First-principles data

crystal, space group, system, theory, result, measured
S (sulphur), Pm-3m, -, GGA-PBEsol, cell volume per atom 16.4 Å3/atom, S (Fddd): volume = 25.32 Å³/atom (diffraction)
CoPtAl2, P4/mmm, (001) in-plane biaxial strain of +2%, optB86b-vdW, D(E) averaged from about 0.2 eV below to about 0.2 eV above E_F 0.392 states/eV per atom; mean carrier speed at the Fermi energy 5.769 10⁵ m/s; spin polarization P close to the Fermi level 20.76 %; max. atomic spin moment m_s 0.731 Bohr magnetons, -
TlGaSeTe, P4_2/mcm, -, GGA-PBEsol, relative energy vs. Fmmm ordering 3.217 meV/atom, -
Mn2HgSn, Pmmm, -, GGA-PBE, D(E) averaged from about 0.4 eV below to about 0.4 eV above E_F 0.661 states/eV per atom; max. atomic spin moment m_s 3.513 Bohr magnetons, -